Li2PbGa (P4/mmm)
functional: PET-OMAD-S (machine-learned potential)
C44: 25.39 GPa
VRH Poisson's ratio: 0.286
polycrystalline longitudinal sound velocity: 2.962 km/s
polycrystalline shear wave velocity: 1.621 km/s
θD^el: 203.5 K

monoclinic Mo7CrN8 (Cm), -1.5% (001) biaxial strain
functional: PET-OMat-S (machine-learned potential)
E_strain: 5.891 meV atom⁻¹
average in-plane stress (σxx + σyy)/2 (tensile > 0): -7.651 GPa

MoPt2Se6 (P-3m1)
functional: rev-vdW-DF2
calculated density: 8.416 g/cm3
mean NN distance: 2.542 angstrom
unit-cell parameter a: 3.656 angstrom
c: 16.36 angstrom
average distance from the Mo site to its 6 nearest neighbors: 2.604 angstrom

orthorhombic Au3In5Sn3Sb (Amm2), +1.5% (001) biaxial strain
functional: GGA-PBEsol
longest center-to-vertex distance in the Sb coordination polyhedron: 3.157 angstrom
lattice strain perpendicular to the (001) planes: -1.849 %

Ba2PbHfO6 (Fm-3m)
functional: r²SCAN
remark: without LO-TO splitting
top zone-centre optical mode: 766 cm-1

rhombohedral ordered Ga0.8In0.2N (R-3m), +1% (0001) biaxial strain
functional: HSEsol
computed direct band gap: 2.017 eV
observed: Ga0.8In0.2N (alloy, P63mc): band gap 2.58 eV (film, 51 nm, band-edge photoluminescence peak)

trigonal ordered In0.5Ga0.5SbN2 (P3m1)
functional: GGA-PBEsol
calculated density: 6.030 g/cm3
mean NN distance: 2.075 angstrom
unit-cell parameter a: 3.489 angstrom
c: 12.64 angstrom
average distance from the Sb site to its 4 nearest neighbors: 2.321 angstrom

orthorhombic Ta3VC4 (Cmmm)
functional: GGA-PBEsol
calculated density: 12.68 g/cm3
mean NN distance: 2.176 angstrom

monoclinic ordered TiS0.5SeTe0.5 (Cm)
functional: vdW-DF-C09
V/N: 21.9 Å3/atom

orthorhombic Pt3NiSi4 (Pmc21), -0.75% (001) biaxial strain
functional: GGA-PBE
remark: doubtful
E_strain: 1.342 meV atom⁻¹

tetragonal La2IrIn8 (P4/mmm), +3.6% (001) biaxial strain
functional: r²SCAN
unit-cell parameter a: 4.902 angstrom
c: 12.09 angstrom
calculated density: 7.936 g/cm3
mean NN distance: 3.118 angstrom
shortest La–X distance (X in the first shell): 3.319 angstrom
longest center-to-vertex distance in the La coordination polyhedron: 3.675 angstrom
observed: unstrained La2IrIn8 (P4/mmm): a = 4.706, c = 12.312 Å (293 K, diffraction)

orthorhombic Ca5Co17Ge6Si2 (Amm2)
functional: GGA-PBE
magnetic moment per atom: 0.39 μB per atom

TiSiO4 (C2), +2% biaxial strain in the (001) plane
functional: HSE06+D3(BJ)-ATM
computed direct band gap: 5.488 eV

trigonal Cu2ZnSnO4 (P-3m1), -0.5% (0001) biaxial strain
functional: rigid-ion Morse (force field)
V/N: 13.1 Å3/atom

GaTa (Cmmm), -1.5% uniaxial strain along [010]
functional: GGA-PBE
V/N: 16.7 Å3/atom

cubic ZnNi2O4 (Fd-3m)
functional: GGA-PBE
remark: doubtful: the average over energy may be far from the value at the Fermi level itself, and can even change the other way
spin polarization near the Fermi level: 88.93 %

CaWO4 (I41/a), -3% biaxial strain in the (001) plane
functional: GGA-PBE
average in-plane stress (σxx + σyy)/2 (tensile > 0): -5.481 GPa

orthorhombic ordered Mg0.25Cd0.25Zn0.5O (Ima2)
functional: GGA-PBEsol
V/N: 13.5 Å3/atom

rhombohedral barium carbonate (R3m)
functional: GGA-PBE
unit-cell parameter a: 5.395 angstrom
c: 9.444 angstrom
calculated density: 4.130 g/cm3
mean NN distance: 1.595 angstrom
observed: BaCO3 (Pnma): density 4.3 g/cm³ (synthetic)

KNbCl6 (F-43m), +2.4% biaxial strain in the (001) plane
functional: PBE+D3(BJ)
computed band gap Eg: 2.04 eV

tetragonal W7Re (P-4m2)
functional: r²SCAN+SOC
remark: doubtful: it includes the strain energy of another functional's geometry
E_f: 0.10 eV atom⁻¹

trigonal In3P2As (P3m1), +0.75% (0001) biaxial strain
functional: HSE06@PBE
computed direct band gap: 1.019 eV

hexagonal diamond tin
functional: GFN1-xTB (tight binding)
shear modulus (VRH average): 20.52 GPa
E_Hill: 55.05 GPa
C11: 87.81 GPa
C12: 46.77 GPa
C13: 39.21 GPa
C33: 94.26 GPa
observed: Sn (I41/amd): shear modulus 18 GPa (cast); Sn (body-centred tetragonal, I41/amd): Young's modulus 55 GPa

monoclinic ordered Mg0.4Zn0.6O (Cm), +0.5% axial strain in the [100] direction
functional: SevenNet-l3i5 (machine-learned potential)
V/N: 12.4 Å3/atom

Fe4Co3Ni (I4/mmm), +1.2% biaxial strain in the (100) plane
functional: GGA-PBE
c: 11.47 angstrom
calculated density: 8.138 g/cm3
mean NN distance: 2.456 angstrom
shortest Co–X distance (X in the first shell): 2.450 angstrom
longest center-to-vertex distance in the Co coordination polyhedron: 2.502 angstrom
lattice strain perpendicular to the (100) planes: -0.931 %

vacancy-ordered double perovskite Cs2PbCl6 (Fm-3m), +2.25% uniaxial strain along [111]
functional: GGA-PBE
unit-cell parameter a: 10.87 angstrom
calculated density: 3.545 g/cm3
mean NN distance: 2.850 angstrom
shortest Cl–X distance (X in the first shell): 2.575 angstrom
longest center-to-vertex distance in the Cl coordination polyhedron: 2.575 angstrom
average transverse strain: -0.519 %
observed: unstrained Cs2PbCl6 (K2PtCl6 type (J1_1), Fm-3m): a = 10.44 Å

orthorhombic ordered SrHf0.5Ti0.5O3 (Amm2), strained +1.2% in shear between [001] and [100]
functional: GGA-PBE
remark: doubtful
harmonic mean of the directional hole effective masses: 1.361 m_0

tetragonal KLaZr2Se6 (P4/mmm), at p = 3 GPa
functional: HSE
remark: doubtful: the step to a band edge, which was taken from another method's bands, may not hold here
computed direct band gap: 0.789 eV

orthorhombic metatelluric acid (P212121), with the lattice vectors of H2SeO4
functional: r²SCAN+D3(BJ)
remark: doubtful
harmonic mean of the directional hole effective masses: 6.062 m_0

tetragonal NbPdGe (P4/nmm)
functional: GGA-PBEsol
DOS within ~0.2 eV of EF: 0.668 states/eV per atom

monoclinic TiTaMo4 (P2/m), +1.5% (001) biaxial strain
functional: EAM (force field)
V/N: 16.6 Å3/atom

Al5P2As3 (Cm)
functional: PET-OMat-S (machine-learned potential)
softest optical mode frequency at q = 0 (negative if unstable): 83.50 cm-1